First-principles data

compound & space group & functional & lattice parameter along the a axis [Å] & cell length c [Å] & mass density [g cm⁻³] & ⟨d$_{NN}$⟩ [Å] & minimum interatomic distance [Å] & experiment \\
\hline
SmCo2Ge2 & I4/mmm & PBEsol & 3.931 & 10.27 & 8.652 & 2.467 & 2.311 & a = 4.008, c = 10.14 Å (single crystal, 295 K, single-crystal X-ray diffraction) \\